* CoNiGeSi (P21), +1.6% biaxial strain in the (001) plane, other dimensions held: WC DOS near EF (about ±0.2 eV) 0.486 states/eV per atom, strain-induced change in total energy 7.815 meV atom⁻¹, average in-plane stress (σxx + σyy)/2 (tensile > 0) 6.236 GPa
* La2Al3In (Pmm2): DFT-LDA V/N 24 Å^3/atom
* PtPb3Se2Te2 (Pm): SevenNet-0 (machine-learned potential) formation enthalpy -0.4 eV per atom
* TaVO4 (Cmmm), +0.8% biaxial strain in the (001) plane: GGA-PBE magnetic moment 0.3 μB/atom
* BaMgSe2 (R-3m): GGA-PBE wavenumber of the lowest-lying optical phonon at the Brillouin zone centre (negative if imaginary) 89.34 cm⁻¹, mean electronic dielectric constant ε∞ 6.404
* Ge2OF2 (C2/m): r²SCAN+rVV10 (remark: doubtful: two programs disagree under rev-vdW-DF2) b-axis length 7.672 Å, average nearest-neighbor distance ⟨dNN⟩ 1.912 Å, maximum first-shell Ge–neighbour separation r_max 1.925 Å
* TiSSe, two-dimensional crystal, on the lattice of SnSSe: GGA-PBEsol calculated smallest direct gap 0.311 eV
* In6AlP5As2 (R3m): GGA-PBEsol a-axis length 4.155 Å, lattice parameter c 71.38 Å, mass density 4.764 g/cc, average nearest-neighbor distance ⟨dNN⟩ 2.528 Å
* WTaSi2 (P-6m2): PW91 calculated band gap 0.0 eV
* lonsdaleite Ge: GGA-PBEsol Voigt–Reuss–Hill shear modulus 46.58 GPa, polycrystalline Young's modulus (Hill) 113.0 GPa, total-energy difference E − E_Cmcm -74.32 meV atom⁻¹, isotropic Poisson ratio (VRH) 0.213, Vickers hardness HV from an empirical formula 7.033 GPa, polycrystalline longitudinal elastic wave velocity vl 4.914 km/s; vs lab value: Ge (Fd-3m): Young's modulus 133 GPa (single crystal, 298 K, whisker, along its axis), Poisson's ratio 0.207 (isotropic average of measured elastic constants), longitudinal speed of sound 5400 m/s; Ge (cubic, Fd-3m): shear modulus 53.82 GPa (298 K); Ge (diamond, Fd-3m): Knoop hardness 800 kgf/mm² (298 K)
* Si7C (P3m1), -0.8% uniaxial strain along [11-20]: r²SCAN total density of states (TDOS) at EF 0.061 states/eV per atom
* AgCuSn2 (P4mm): DFT-LDA V/N 19 Å^3/atom
* VSi3 (Pm-3n): r²SCAN DOS near EF (about ±0.2 eV) 0.441 states/eV per atom, largest local spin magnetic moment μ_spin 1.298 Bohr magnetons
* FeCo9 (P-6m2): GGA-PBEsol magnetic moment 1.7 μB/atom
* Sr3Fe2O5Br2 (I4/mmm), +0.5% biaxial strain in the (001) plane: PBE+D3(BJ) (remark: not the ground state) DOS near EF (about ±0.4 eV) 0.329 states/eV per atom, spin polarisation near the Fermi level -24.70 %, largest local spin magnetic moment μ_spin 3.024 Bohr magnetons, strain-induced change in total energy 0.443 meV atom⁻¹, average in-plane stress (σxx + σyy)/2 (tensile > 0) 0.853 GPa; vs lab value: unstrained Sr3Fe2O5Br2 (I4/mmm): ordered moment 4.08 μB (for Fe, 4 K, neutron powder diffraction)
* Hg2SeTe (P3m1): LAK V/N 35 Å^3/atom
* ScIn2P2Sb (P-6m2): DFT-LDA formation enthalpy 0.0 eV per atom
* HfZrTi2Si8 (Amm2): r²SCAN V/N 15 Å^3/atom
* antiperovskite Sc3BPb: GGA-PBE formation enthalpy -0.5 eV per atom
* β-Li3N: GGA-PBEsol (remark: without LO-TO splitting) highest Γ-point phonon frequency 617 cm⁻¹
* Mn3Ge (Pm-3n), -1% uniaxial strain along [001]: GGA-PBEsol magnetic moment 0.5 μB/atom; vs lab value: unstrained Mn3Ge (D0_22, I4/mmm): saturation moment per atom 0.23 μB (298 K, composition Mn3.4Ge)
* TiMoAl2 (Pmmm): MACE-MPA-0 (machine-learned potential) Voigt–Reuss–Hill shear modulus 50.91 GPa, polycrystalline Young's modulus (Hill) 139.3 GPa, isotropic Poisson ratio (VRH) 0.368, polycrystalline longitudinal elastic wave velocity vl 6.783 km/s, speed of sound (shear waves, polycrystal) 3.100 km/s, θD from elastic constants 417.2 K
* fcc Au: PW91 V/N 18 Å^3/atom; vs lab value: volume 16.88 Å³/atom (293 K, diffraction)
* cubic BaSnO3 (Pm-3m): PBE+rVV10L V/N 15 Å^3/atom; vs lab value: volume 13.87 Å³/atom (diffraction)